{"compound": "lead indium hafnium oxide (Pb7In16HfO40)", "space_group": "Fmm2", "method": "DFT-r2SCAN", "volume [Å³ per atom]": 14.9}
{"compound": "Al5C3N", "space_group": "P6_3/mmc", "system": "Ru_{i}", "method": "r²SCAN, against HSE06's band edges", "defect's deepest level, from the nearer band edge [eV]": 0.72}
{"compound": "LaCoSb2", "space_group": "P4/nmm", "method": "r²SCAN+rVV10", "elongation of the equilibrium shape": 1, "flatness of the equilibrium shape": 1.05, "share of the equilibrium shape on its main form of face [%]": 43, "mean surface energy of the equilibrium shape [J/m²]": 1.03, "formation energy of a 5 nm particle [eV per atom]": -0.542, "sphericity of the equilibrium shape": 0.95}
{"compound": "BiTeSe", "space_group": "C2/m", "method": "r²SCAN+rVV10", "calculated least direct gap [eV]": 0.47}
{"compound": "Cd4SeS3", "space_group": "Pmn2_1", "system": "Cu_{Cd}", "method": "r²SCAN+rVV10, against HSE06's band edges", "defect's acceptor level, above the valence-band top [eV]": 1.02, "defect's deepest level, from the nearer band edge [eV]": 1.02}
{"compound": "scandium indium selenide (ScIn2Se4)", "space_group": "R-3m", "method": "r²SCAN+rVV10", "density [g/cm³]": 5.12, "energy above competing phases [meV/atom]": 107, "cohesive energy [eV/atom]": 3.93, "states at Fermi level [per eV per atom]": 0.53}
{"compound": "Bi4Sb2S9", "space_group": "P2_1/m", "method": "r²SCAN+rVV10", "calculated least direct gap [eV]": 1.45}
{"compound": "strontium rhodium phosphide (SrRh2P2)", "space_group": "I4/mmm", "system": "(116) surface", "method": "DFT-r2SCAN", "work function [eV]": 3.47}
{"compound": "GdPd3 intermetallic", "space_group": "Pm-3m", "method": "DFT-r2SCAN", "density [g/cm³]": 11.36, "energy above competing phases [meV/atom]": -157, "cohesive energy [eV/atom]": 4.93, "states at Fermi level [per eV per atom]": 0.27}
{"compound": "double perovskite NaLaMgTeO6", "method": "DD-RSH-CAM with spin-orbit coupling", "calculated band gap [eV]": 6.49}
{"compound": "Fe3Co7", "space_group": "P4/mmm", "system": "(111) surface", "method": "DFT-r2SCAN", "surface energy [J/m²]": 2.74}
{"compound": "nickel indium germanide (Ni2InGe)", "space_group": "P2_1/m", "system": "(001) surface", "method": "learned potential, on a structure that it relaxed and DFT didn't", "adsorption energy of CO by a learned potential, on a structure that it relaxed and DFT didn't [eV]": -0.64}
{"compound": "lithium hafnium zirconium nitride (LiHf27Zr26N54)", "space_group": "P-1", "method": "DFT-r2SCAN", "net moment [μB per atom]": 0.00}
{"compound": "bismuth nickel molybdenum oxide (Bi16Ni7MoO48)", "space_group": "C2/m", "method": "r²SCAN+U", "energy of formation [eV per atom]": -1.11}
{"compound": "Nb2AlC MAX phase", "space_group": "P6_3/mmc", "system": "neutral Va_{Al}, in the aluminum-rich limit", "method": "DFT-PBEsol", "defect formation energy [eV]": 3.26}
{"compound": "rocksalt lanthanum monotelluride", "expt.": "volume 33.11 Å³/atom (diffraction)", "method": "r²SCAN+rVV10", "volume [Å³ per atom]": 33.7}
{"compound": "Mg15RuSi16O48", "space_group": "Cm", "method": "DFT-r2SCAN", "energy of formation [eV per atom]": -2.74}
{"compound": "As2TeSe2", "space_group": "C2/m", "expt.": "As2TeSe2 (amorphous): optical gap 1.0 eV (298 K, glass; edge at 15% transmission, 0.178 cm thick (absorption about 8 cm-1), optical transmission)", "method": "DD-RSH-CAM with spin-orbit coupling", "calculated band gap [eV]": 1.03}
{"compound": "Pr2Co15Al2 intermetallic", "space_group": "R-3m", "method": "DFT-r2SCAN", "energy of the cheapest swap of two unlike atoms [eV]": -0.21}
{"compound": "ScHf3S6", "space_group": "C2/m", "system": "(10-1) surface", "method": "r²SCAN+rVV10", "surface energy [J/m²]": 0.77}
{"compound": "CdAl4As4Se", "space_group": "I-4", "method": "HSE06+D3", "volume [Å³ per atom]": 23.0}
{"compound": "cadmium zinc telluride (CdZnTe2)", "space_group": "P-4m2", "method": "DFT-HSE06", "calculated least direct gap [eV]": 1.82}
{"compound": "BaSiN2", "space_group": "Cmce", "expt.": "band gap 4.1 eV (powder, diffuse reflectance)", "method": "DFT-HSE06", "calculated least direct gap [eV]": 4.30, "calculated band gap with spin-orbit coupling [eV]": 4.15, "density [g/cm³]": 5.30, "energy above competing phases [meV/atom]": -130}
{"compound": "Rb4SCl2", "space_group": "I41/amd", "method": "DFT-r2SCAN", "electronic permittivity by r2SCAN": 2.60}
{"compound": "platinum tin oxide (PtSnO4)", "space_group": "I4_1md", "method": "DFT-r2SCAN", "energy of formation [eV per atom]": -1.23}
{"compound": "cesium indium chloride (Cs2InCl5)", "space_group": "Pnma", "system": "(001) surface, slab: large", "method": "the study of adsorption in HSE06+D4 (starting from r²SCAN+rVV10's structures)", "adsorption energy of CO by HSE06+D4 [eV]": -0.18}
{"compound": "scandium zirconium antimonide (ScZr2Sb)", "space_group": "P4_2/mmc", "system": "(201) surface", "method": "r²SCAN+rVV10", "surface energy [J/m²]": 1.52}
{"compound": "titanium zinc silicide (Ti2ZnSi4)", "space_group": "Cmcm", "method": "DFT-r2SCAN", "shear modulus [GPa]": 103, "Young's modulus [GPa]": 244}
{"compound": "Bi3AlO6", "space_group": "Cmc21", "method": "G₀W₀@r²SCAN", "calculated band gap by G0W0 [eV]": 3.79}
{"compound": "barium tungsten oxide (BaW2O6)", "space_group": "C2/m", "method": "DFT-HSE06", "complexity factor of the electrons in HSE06": 5, "electron mass in HSE06, in the lightest direction [mₑ]": 1.48, "electron mass in HSE06, in the heaviest direction [mₑ]": 24.51, "least vertical distance from the electrons' band to the next, near its edge, in HSE06 [eV]": 0.52, "assured complexity factor of the electrons in HSE06": 3.9, "assured density-of-states mass of the electrons in HSE06 [mₑ]": 5.41}
{"compound": "CoGe15Te8Se8", "space_group": "P1", "method": "DFT-HSE06", "calculated band gap [eV]": 0.87}
{"compound": "Bi3Cu4InW8O32", "space_group": "P-1", "system": "(100) surface", "method": "DFT-r2SCAN", "surface energy [J/m²]": 0.51}